Computed values

According to r2SCAN, a (010) film of LaBO3 (about 8 Å thick) has a calculated smallest valence-to-conduction band gap at the same k-point of 4.058 eV.
At the r2SCAN level, Hf3Nb5C7N (Amm2) shows a formation energy from the elements of -1.00 eV per atom.
According to rev-vdW-DF2, Bi substituting for Te in WSeTe (Pnnm) (1 in 8) has an a-axis lattice constant of 5.898 angstrom, a b lattice parameter of 13.86 angstrom, a c-axis length of 3.399 angstrom, a mean distance between the dopant and its 3 nearest neighbours of 2.882 angstrom and an atomic volume change ΔΩ/Ω_0 of 0.265 %.
According to SCAN, a neutral indium antisite on the lithium site (InLi) in LiIn (Pm-3m) (In-rich environment, 32 atoms per supercell) (remark: doubtful: it includes the strain energy of another functional's geometry) has a defect formation energy of 0.33 eV.
At the vdW-DF-C09 level, SrAgCoAs2 (100) (P4/nmm) (film thickness 8.7 Å) (remark: doubtful: it includes the strain energy of another functional's geometry) shows a surface energy γ of 1.24 J m⁻².
According to PET-MAD-S 1.6 (machine-learned potential), the (110) surface of Mn (Fm-3m) (13.5 Å film) has a surface energy γ of 3.23 J m⁻².
According to PBE, RuNbO4 (Cmmm) has a D(E) averaged from about 0.4 eV below to about 0.4 eV above E_F of 0.675 states/eV per atom.
In experiments on Pd (Fm-3m), a = 3.891 Å. At the PBE level, fcc Pd shows an a-axis lattice constant of 3.947 angstrom.